Pb3Ge5 (Pmm2) / DFT (r2SCAN) (remark: without LO-TO splitting) / ω_max(Γ) 244 cm-1
Fe2Co intermetallic (P-3m1) / DFT-PBEsol / net spin moment 2.3 Bohr magnetons per atom
Ba2VO4 (I4/mmm), +1% biaxial strain in the (100) plane / DFT-PBEsol / density of states within about 0.2 eV of the Fermi energy 0.397 states/eV per atom / spin polarisation of the electronic states near the Fermi level 83.11 % / highest spin magnetic moment among all atomic sites 0.619 μ_B / ΔE vs. the undeformed cell 1.801 meV/atom / average in-plane stress (σxx + σyy)/2 (tensile > 0) 1.938 GPa
strontium zinc aluminum silicide Sr2Zn3Al4Si (P-4m2) / hybrid DFT (HSE06) (remark: doubtful: it includes the strain energy of another functional's geometry) / formation energy -0.3 eV per atom
scheelite LuNbO4 (I41/a), +1% (001) biaxial strain / r2SCAN+D3(BJ)-ATM / computed minimum direct band gap 4.281 eV
cadmium gallium oxide Cd2Ga2O5 (R3m) / SevenNet-l3i5 (machine-learned potential) / minimum optical phonon frequency ω_min at the Γ point (imaginary modes negative) 37.62 cm-1
Ba4Ga3Si5 (P3m1) / DFT-PBEsol / formation energy -0.5 eV per atom
VMo3 (Fm-3m) / DFT (r2SCAN) / mass density 9.383 g/cm³ / average nearest-neighbor distance 2.690 Å / unit cell dimension a 6.213 Å / mean bond length between the V site and its 8 nearest neighbours 2.690 Å
cadmium tin selenide Cd3SnSe4 (I-42m) / hybrid DFT (HSE06) / computed minimum direct band gap 2.146 eV
radium sulfide RaS2 (C2/c) / hybrid DFT (HSE06) / unit cell dimension a 9.501 Å / unit-cell edge length b 4.909 Å / cell parameter along the c axis 9.333 Å / mass density 5.015 g/cm³ / average nearest-neighbor distance 2.490 Å / conventional unit cell angle β 118.0 deg
SrMg2PtIn intermetallic (I4mm) / WC / computed energy band gap 0.0 eV
ordered SrNiRuSi1.5Ge0.5 (C2), +1.5% (001) biaxial strain, out-of-plane dimension fixed / DFT-PBEsol (remark: without LO-TO splitting) / ω_max(Γ) 402 cm-1
Pt3RhCu2Al6 intermetallic (I4mm), -2% (001) biaxial strain / PET-OMat-S (machine-learned potential) / ΔE vs. the undeformed cell 4.165 meV/atom / average in-plane stress (σxx + σyy)/2 (tensile > 0) -2.083 GPa
cobalt titanium nickel nitride CoTiNi2N (P4/mmm), in the CoPtNi2N lattice / MACE-MPA-0 (machine-learned potential) / Γ-point frequency of the computational cell's topmost phonon branch 523.0 cm-1
rock-salt InTe, -2.4% (111) biaxial strain / TM / volume 29 Å³ per atom [expt.: unstrained InTe (Fm-3m): volume = 29.22 Å³/atom (diffraction)]
sodium chromium hydride Na3CrH6 (R-3) / AK13 / electron effective mass 1.28 m_0
GeSiTa (I4mm) / DFT (LDA) / volume 15 Å³ per atom
cesium chloride CsCl2 (C2/m) / DFT-PBEsol / volume 38 Å³ per atom
CsIrS2 (P63/mmc) / DFT-PBEsol / computed minimum direct band gap 1.276 eV
NbGa intermetallic (Cmcm) / HSEsol / minimum optical phonon frequency ω_min at the Γ point (imaginary modes negative) 95.89 cm-1
scandium sulfide Sc2S3 (Fddd) / DFT-PBEsol / computed minimum direct band gap 0.851 eV [expt.: band gap = 2.78 eV]
K2Na3H5 (C2/m) / DFT-PBEsol / minimum optical phonon frequency ω_min at the Γ point (imaginary modes negative) 82.72 cm-1 / average electronic part of the relative permittivity 3.062 / isotropically averaged refractive index n(λ → ∞) 1.750
Cu2SSe3SiZn (Cm), +1.6% (001) biaxial strain / PET-OMat-S+D3(BJ) (machine-learned potential) / minimum optical phonon frequency ω_min at the Γ point (imaginary modes negative) 57.37 cm-1
Sc3VRu4 intermetallic (P4/mmm) / DFT (LDA) / computed energy band gap 0.0 eV
Na2SbScTe4 (P2/m) / hybrid DFT (HSE06) / computed energy band gap 1.4 eV
SnMoS3Te (P3m1) / HSE06+D3(BJ) / formation energy -0.5 eV per atom
ScRhZn2 intermetallic (I4/mmm) / DFT (r2SCAN) / density of states within about 0.2 eV of the Fermi energy 0.298 states/eV per atom / avg. Fermi velocity vF 7.295 10⁵ m/s / direction-averaged Drude plasma frequency 5.375 eV / Drude ħω_p (ab-plane component) 5.793 eV / Drude plasma energy ħω_p along the c axis 4.424 eV / product of resistivity and electron mean free path, averaged over directions 13.08 10⁻¹⁶ Ω m²
S2SeSr3 (P-3m1) / hybrid DFT (HSE06) / computed minimum direct band gap 3.698 eV
CoFe3Cu (P2/m) / DFT-PBEsol / average distance from Cu to its 12 nearest neighbors 2.505 Å / average distance from Fe to its 12 nearest neighbors 2.495 Å
Nb3CuAu2Zn6 (Cmmm), -1.2% uniaxial strain along [010] / CHGNet 0.3.0 (machine-learned potential) / ΔE vs. the undeformed cell 0.219 meV/atom / uniaxial tensile stress (negative in compression) -0.363 GPa
rubidium lead zinc fluoride Rb2PbZnF6 (Fm-3m) / DFT (r2SCAN) / volume 17 Å³ per atom
barium strontium gold antimonide BaSrAuSb (F-43m) / LMBJ / hole effective mass (harmonic mean over directions) 0.273 m_0